Simulation summary

According to PET-OMAD-S (machine-learned potential), YScGaN3 (I4mm) has a volume of 12.0 Å³/atom.
When SiO2 (C2221) is measured, the volume is 15.08 Å³/atom (diffraction). At the r2SCAN level, orthorhombic tridymite (silicon dioxide) (C222$_{1}$) shows a volume of 15.0 Å³/atom.
Experimentally, unstrained Li2S4SnSr (I-42m) has a volume of 21.94 Å³/atom (296 K, diffraction). At the PBE level, Li$_{2}$S$_{4}$SnSr (I$\bar{4}$2m) (under uniaxial strain of +2.4% in the [100] direction) shows a volume of 22.9 Å³/atom.
According to PBE+D3(BJ), WNbS3Te (P3m1) has a volume of 19.4 Å³/atom.
At the MACE-MPA-0 (machine-learned potential) level, SnSi4C5 (Imm2) shows a volume of 11.6 Å³/atom.
At the PET-MAD-S 1.6 (machine-learned potential) level, AlBiO$_{3}$ (R3m) (at 2.5 GPa) shows a volume of 11.0 Å³/atom.
According to SCAN, rocksalt tin monoarsenide (Fm$\bar{3}$m) has a volume of 23.7 Å³/atom.
According to PBEsol, Al$_{4}$GaInN$_{6}$ (P3m1) has a volume of 11.4 Å³/atom.
At the r2SCAN level, As$_{2}$CdPb (Aem2) shows a volume of 30.1 Å³/atom.
At the PBEsol level, NaCrO2 (C2/m) (+1.5% biaxial strain in the (001) plane) shows a volume of 10.2 Å³/atom.
Experiment gives unstrained SiC (P63mc) a volume of 10.34 Å³/atom (diffraction). According to MEAM (force field), 2H-carborundum (P6$_{3}$mc) (+2.4% biaxial strain parallel to (10$\bar{1}$0)) has a volume of 10.7 Å³/atom.
According to MACE-MPA-0 (machine-learned potential), ordered Hf$_{0.5}$Ti$_{0.5}$Si$_{0.5}$Ge$_{0.5}$ (Pm) has a volume of 16.6 Å³/atom.